Calculated properties

## HfTiCN (space group R3m)
DFT-PBEsol results
density ρ: 9.756 g/cc
average nearest-neighbor distance: 2.186 Å
lattice parameter along the a axis: 3.124 Å
c lattice constant: 15.25 Å
mean distance d_avg of the 6 nearest atoms from the Ti site: 2.175 Å

## hcp Pb
DFT (LDA) results
average volume per atom: 28.8 Å3/atom
measured: volume 29.31 Å³/atom (diffraction)

## WMoRu2Co4 (space group Amm2), +2% biaxial strain in the (001) plane
WC results
electronic density of states near the Fermi level (within about 0.2 eV): 0.847 states/eV per atom

## orthorhombic Ta2O5 (space group Pmm2), applied [100]–[001] shear of +4.5%
DFT-PBEsol results
elastic strain energy: 5.675 meV per atom
shear stress τ: 3.259 GPa

## CsMn2F6 (space group Fd-3m)
PBE+U results
total magnetic moment per atom: 1.00 μB/atom

## CdMgS2 (space group R3m), +0.5% biaxial strain in the (0001) plane
AM05 results
elastic strain energy: 0.378 meV per atom
avg. in-plane stress (+ = tension): 0.489 GPa

## NbW3C2N2 (space group Pmm2), +2% biaxial strain in the (001) plane
DFT (r2SCAN) results
electronic density of states near the Fermi level (within about 0.2 eV): 0.232 states/eV per atom
avg. in-plane stress (+ = tension): 16.15 GPa

## trigonal Nb2SnO6 (space group P-3m1)
DFT (r2SCAN) results
average volume per atom: 11.4 Å3/atom
measured: Nb2SnO6 (C2/c): volume 12.87 Å³/atom (diffraction)